Computed values

Crystal; Space group; Case; Functional; Remark; Result; measured
silver gallium ditelluride (AgGaTe2); I4/mcm, no. 140; -; DFT-PBEsol; -; N(E) within ~0.4 eV of EF 0.272 states/eV per atom; -
β-tin elemental silicon; I41/amd, no. 141; -; GFN1-xTB (tight binding); without LO-TO splitting; highest Γ-point phonon frequency 295 1/cm; Si (diamond cubic, Fd-3m): highest zone-centre phonon 520 cm⁻¹ (single crystal, micro-Raman)
Ti2Cr2AlN3 (titanium chromium aluminum nitride); P63mc, no. 186; -4.5% (0001) biaxial strain; MACE-MPA-0 (machine-learned potential); -; "strain energy per atom 48.41 meV atom⁻¹; mean in-plane stress (negative in compression) -17.64 GPa"; -
Sc5Al2N7; R-3m; -; DFT-PBE; -; mh* (harmonic average over directions) 0.429 m₀; -
Sr2ZrNbO6 (strontium zirconium niobium oxide); P4/mmm, no. 123; at p = 2 GPa; DFT-PBE; -; average volume per atom 13.8 Å3/atom; -
AlGaO3 (aluminum gallium oxide); R32, no. 155; -; DFT-PBEsol; -; "a-axis length 4.894 angstrom; unit-cell parameter c 13.23 angstrom; density 5.254 g/cm^3; mean NN distance 1.897 angstrom"; -
Si2GeO6; C2; +2.4% biaxial strain in the (001) plane; DFT-PBE; -; conduction-band effective mass 0.54 m₀; -
Ga2AlSb3 (gallium aluminum antimonide); P3m1, no. 156; -1.6% (0001) biaxial strain; PET-OMAD-S (machine-learned potential); -; average volume per atom 28.0 Å3/atom; -
ordered InSe0.5S0.5; -; ultrathin sheet, strained +2% along both in-plane axes; DFT-PBE; -; "mean NN distance 2.631 angstrom; vertical distance between the top and bottom atoms 5.190 angstrom; shortest In nearest-neighbour distance 2.588 angstrom; maximum first-shell In–neighbour separation r_max 2.822 angstrom"; -
FeSi-type RuGe; -; -; DFT (LDA); -; average volume per atom 13.9 Å3/atom; -
KSrFe4As4 (potassium strontium iron arsenide); C2/m, no. 12; -; SevenNet-0 (machine-learned potential); -; formation energy -0.45 eV/atom; -
PdCo2Ni intermetallic; P21/m, no. 11; +2% biaxial strain parallel to (100), zero out-of-plane strain; DFT-PBEsol; -; total magnetic moment per atom 1.10 μ_B/atom; -
Zr2VRu3Si3 (zirconium vanadium ruthenium silicide); Amm2, no. 38; -; MACE-MPA-0 (machine-learned potential); -; average volume per atom 15.3 Å3/atom; -
Cd4Zn4S3Te5; P3m1; -; DFT-PBEsol; -; formation energy -0.43 eV/atom; -
hexagonal nickel monoselenide; -; +1% (0001) biaxial strain; DFT-PBEsol; -; average volume per atom 14.9 Å3/atom; unstrained NiSe (P63/mmc): volume 15.51 Å³/atom (diffraction)
CdBe4Au3 intermetallic; R3, no. 146; -; DFT-r2SCAN; -; N(E) within ~0.2 eV of EF 0.195 states/eV per atom; -
titanium orthosilicate (TiSiO4); Cmmm, no. 65; -; SevenNet-0 (machine-learned potential); -; frequency of the lowest Γ-point optical mode (negative values denote imaginary frequencies) 163.3 1/cm; -
NiCdO4 (nickel cadmium oxide); Amm2, no. 38; -; rev-vdW-DF2; -; calculated band gap Eg 0.00 eV; -
dhcp metallic silver; -; initialized in the P63/mmc phase; DFT-PBEsol; -; average volume per atom 16.7 Å3/atom; volume 18.04 Å³/atom (diffraction)
Li2BaTa2O7 (lithium barium tantalum oxide); I4/mmm, no. 139; at the lattice parameters of Li2SrTa2O7; HSE06@PBE; -; calculated band gap Eg 4.04 eV; -
Fe8Co7Ni intermetallic; P4/mmm, no. 123; -3% biaxial strain parallel to (001), zero out-of-plane strain; r2SCAN+rVV10; -; "N(E) within ~0.4 eV of EF 0.511 states/eV per atom; DOS spin polarization near EF -55.78 %; largest atomic spin magnetic moment 2.978 μB"; -
InAlCdO4 (indium aluminum cadmium oxide); R3m, no. 160; -; DFT-PBEsol; -; conduction-band effective mass 0.22 m₀; -
β-plumbic oxide; -; -; DFT-r2SCAN; -; "a-axis length 4.994 angstrom; unit-cell parameter c 3.412 angstrom; density 9.334 g/cm^3; mean NN distance 2.170 angstrom"; a = 4.941, c = 3.374 Å (plattnerite), density 9.38 g/cm³ (tetragonal)
BaSrTi2O6; P4/mmm; +2% uniaxial strain along [110]; rigid-ion Morse (force field); -; "strain energy per atom 2.094 meV atom⁻¹; σ (uniaxial, tension positive) 2.642 GPa"; -
PbAl2ZrO6 (lead aluminum zirconium oxide); Imm2, no. 44; -; HSE06@PBE; -; calculated band gap Eg 3.93 eV; -
beta-TaNO; P21/c, no. 14; uniaxial [001] strain of -3.6%, laterally clamped; PBE0@PBE; -; calculated band gap Eg 3.84 eV; unstrained TaNO (P21/c): optical gap 2.4 eV (at an unstated temperature, by diffuse reflectance)
HfWN2 (hafnium tungsten nitride); P-6m2, no. 187; -; DFT-PBE; doubtful: it includes the strain energy of another functional's geometry; formation energy -0.77 eV/atom; -
FeCu intermetallic; I41/amd, no. 141; -; DFT-PBE; -; formation energy 0.17 eV/atom; FeCu (alloy, Fm-3m): formation enthalpy 25.99 kJ/mol (DSC heat of decomposition into Fe and Cu)
NbW3S2Se6; P3m1, no. 156; -; r2SCAN+rVV10; -; N(E) within ~0.4 eV of EF 0.218 states/eV per atom; -
LiAuCl2; P4/mmm; -; DFT-PBEsol; without LO-TO splitting; highest Γ-point phonon frequency 222 1/cm; -
LaYScAlO6; R3, no. 146; +2.4% (10-10) biaxial strain; DFT-r2SCAN; -; "unit-cell parameter c 13.66 angstrom; density 5.404 g/cm^3; mean NN distance 2.023 angstrom; shortest O nearest-neighbour distance 1.903 angstrom; maximum first-shell O–neighbour separation r_max 2.314 angstrom; εzz (z normal to the (10-10) plane) -1.516 %"; -
magnesium metasilicate (MgSiO3); Cm, no. 8; at p = 10 GPa; TASK; -; calculated band gap Eg 4.11 eV; MgSiO3 (enstatite, Pbca) at ambient pressure: band gap 8.8 eV (300 K, normal-incidence specular reflectance)